Calculated properties

1. Mg₄CdHgSe₆ (P1): B3LYP mean atomic volume 28.2 Å³ per atom
2. Ni₂CoCuSn₄ (P3̄m1): r2SCAN mean atomic volume 17.3 Å³ per atom
3. In5P2Bi2Sb (C2), +1.5% biaxial strain in the (001) plane: PET-OMAD-S (machine-learned potential) mean atomic volume 32.0 Å³ per atom
4. Cu₂PbAs₂ (I4̄2d): MS2 mean atomic volume 21.1 Å³ per atom
5. ZnHg₅S₂Te₄ (P3m1): r2SCAN mean atomic volume 31.1 Å³ per atom
6. BaGaGeF (P4/nmm): r2SCAN mean atomic volume 22.1 Å³ per atom
7. CdIrLi₂ (I4/mmm): PBEsol mean atomic volume 14.5 Å³ per atom
8. Sb₂SeTe₂ (R3m): rev-vdW-DF2 mean atomic volume 30.7 Å³ per atom [measured: Sb2SeTe2 (R-3m): volume 30.32 Å³/atom (302 K, diffraction)]
9. MnCo₃Ni₁₂ (P4/mmm): r2SCAN (remark: doubtful: the cell isn't fully relaxed) mean atomic volume 10.8 Å³ per atom
10. TaTiCo2 (P4/mmm): EAM (force field) mean atomic volume 14.1 Å³ per atom
11. ordered Sr₀.₅Ca₀.₅SO₄ (R3̄), +0.8% [0001] uniaxial strain: PET-OMat-S+D3(BJ) (machine-learned potential) mean atomic volume 13.0 Å³ per atom
12. Li3VSSe3 (R3m): SevenNet-0 (machine-learned potential) mean atomic volume 28.5 Å³ per atom
13. CaCu2As2 (P4/nmm): PBEsol mean atomic volume 17.3 Å³ per atom
14. K4Cu2AsSb (Amm2), -1% uniaxial strain along [100]: HSE06 mean atomic volume 30.8 Å³ per atom
15. Ca2TeF2 (P-3m1), -0.5% biaxial strain in the (11-20) plane: MACE-MPA-0 (machine-learned potential) mean atomic volume 21.1 Å³ per atom
16. Ca₂Ir₂In (Immm): r2SCAN mean atomic volume 22.1 Å³ per atom
17. CoRu₂Pd (P4/mmm): PBEsol mean atomic volume 12.8 Å³ per atom
18. Y₃CoZn₂ (P4/mmm): MACE-MPA-0 (machine-learned potential) mean atomic volume 21.5 Å³ per atom
19. orthorhombic TiPd martensite: SCAN mean atomic volume 15.2 Å³ per atom [measured: TiPd (Pm-3m): volume 16.08 Å³/atom (diffraction)]
20. Ga₂Te₃ (I4₁md): r2SCAN mean atomic volume 35.5 Å³ per atom
21. Nb₅Se₄ (I4/m), -0.75% [100] uniaxial strain: PBEsol mean atomic volume 18.3 Å³ per atom
22. Fe₂Pd₆Au (Fmmm), AFM, alternating (110) planes: PBEsol mean atomic volume 14.3 Å³ per atom
23. ZrPd5Ga (P4/mmm), -1% uniaxial strain along [001]: PET-OMat-S (machine-learned potential) mean atomic volume 16.5 Å³ per atom
24. ordered Mg₀.₅Zn₀.₅GaAlO₄ (Imm2), (001)-plane biaxial strain: -1.5%: r2SCAN mean atomic volume 9.8 Å³ per atom